Simulation summary

formula & space group & measured & functional & volume per atom [Å³/atom] \\
\hline
Co$_{4}$NiRu & P$\bar{6}$ & - & DFT (r2SCAN) & 11.3 \\
Br$_{2}$TeTh$_{2}$ & R$\bar{3}$m & - & r2SCAN+rVV10 & 30.2 \\
Ho$_{2}$S$_{3}$ & P6$_{3}$22 & - & DFT (r2SCAN) & 24.9 \\
ilmenite-type CaO$_{3}$Sn & - & volume = 13.29 Å³/atom (diffraction) & r2SCANh & 13.3 \\
LiLaMnGe2 & I-4m2 & - & DFT (r2SCAN) & 19.8 \\
Nb3Co4Sb4 & P-43m & - & DFT-PBE & 19.0 \\
CsFeSe$_{4}$V & I$\bar{4}$ & - & DFT (r2SCAN) & 30.4 \\
Br$_{3}$I$_{2}$Si$_{2}$ & P$\bar{1}$ & - & r2SCAN+D4 & 37.9 \\
Li$_{2}$MnSe$_{2}$ & R$\bar{3}$m & - & r2SCAN+rVV10 & 20.9 \\
Ag$_{2}$O$_{13}$S$_{4}$ & C2 & - & r2SCAN+rVV10 & 15.6 \\
tetragonal F$_{3}$KMn & I4/mcm & F3KMn (Pm-3m): volume = 14.68 Å³/atom (240 K, diffraction) & r2SCAN+U & 14.7 \\
scheelite-type AsLuO$_{4}$ & - & AsLuO4 (I41/amd): volume = 12.53 Å³/atom (diffraction) & r2SCANh & 11.1 \\
SrPtO3 & P63/mmc & - & hybrid DFT (HSE06) & 14.1 \\
double perovskite IrLa$_{2}$NaO$_{6}$ & - & volume = 13.35 Å³/atom (diffraction) & DFT-PBE & 13.7 \\
NaSr2MnH6 & Fm-3m & - & DFT (r2SCAN) & 11.3 \\
Ga$_{5}$RhSc & P4/mmm & - & DFT (r2SCAN) & 16.8 \\